* Pd<sub>5</sub>CuSn<sub>6</sub> (P-3m1): PET-OMat-S (machine-learned potential) (remark: without LO-TO splitting) highest phonon wavenumber at q = 0 (without LO–TO splitting) 200 cm^-1
* GeSi<sub>2</sub> (P3m1), -1% uniaxial strain parallel to [0001]: PET-OMat-S (machine-learned potential) total energy per atom referenced to zero strain 1.034 meV atom⁻¹, axial stress under uniaxial loading (tensile positive) -1.578 GPa
* PbGeSSe (R3m): DFT (PBEsol) formation energy -0.4 eV per atom
* Al4PSb3 (Pmm2), +2% biaxial strain in the (001) plane, other dimensions held: DFT (PBE) total energy per atom referenced to zero strain 8.373 meV atom⁻¹, ⟨σ<sub>∥</sub>⟩ (tension positive) 2.321 GPa
* HfFeCoNi (P4mm): DFT (PBEsol) cell volume per atom 13 Å3/atom
* Sc2Ni2Sn (P4/mbm), +1.5% uniaxial strain along [001]: PET-OMAD-S (machine-learned potential) total energy per atom referenced to zero strain 0.828 meV atom⁻¹, axial stress under uniaxial loading (tensile positive) 1.064 GPa
* HfW2VSi4 (Pm): DFT (PBEsol) cell volume per atom 14 Å3/atom
* Sn<sub>3</sub>CdHgSe<sub>5</sub> (Cm): DFT (PBE) ρ 6.652 g/cc, average nearest-neighbor distance 2.860 Å, length of lattice vector a 13.86 Å, b-axis lattice constant 4.215 Å, unit cell dimension c 10.27 Å, lattice parameter β (conventional cell) 117.7 degrees
* LaSnAlTiO<sub>6</sub> (F-43m): MACE-MPA-0 (machine-learned potential) cell volume per atom 12 Å3/atom
* TlInP2 (R3m), +2% biaxial strain in the (11-20) plane: DFT (PBE) perpendicular strain ε<sub>⊥</sub> along the (11-20) normal -1.180 %
* HZO (P-4m2), in the unit cell of HfTiO<sub>4</sub>: r2SCAN meta-GGA (remark: doubtful: the result may have an error that comes from the set-up or the analysis) electron effective mass 0.96 m_e
* molybdenum mononitride (P6<sub>3</sub>/mmc), (0001) plane strained biaxially by -1.6%: PET-OMat-S (machine-learned potential) total energy per atom referenced to zero strain 11.22 meV atom⁻¹, ⟨σ<sub>∥</sub>⟩ (tension positive) -11.35 GPa
* AlGaP<sub>2</sub> (P3m1): DFT (PBEsol) electron effective mass 0.28 m_e
* Pt4Ni4GeSi7 (Pm), -2.4% biaxial strain in the (001) plane: SevenNet-0 (machine-learned potential) cell volume per atom 14 Å3/atom
* m-zirconia, (001) plane strained biaxially by +3%: DFT (PBE) calculated E<sub>g</sub> 3.5 eV [measured: unstrained ZrO2 (P21/c): band gap 5.5 eV]
* WZrS<sub>3</sub>Se (P3m1), (0001) plane strained biaxially by +2.4%: GFN1-xTB (tight binding) (remark: doubtful: it relaxed to a cell whose proportions differ from the given one's by over 8%) calculated E<sub>g</sub> 0.0 eV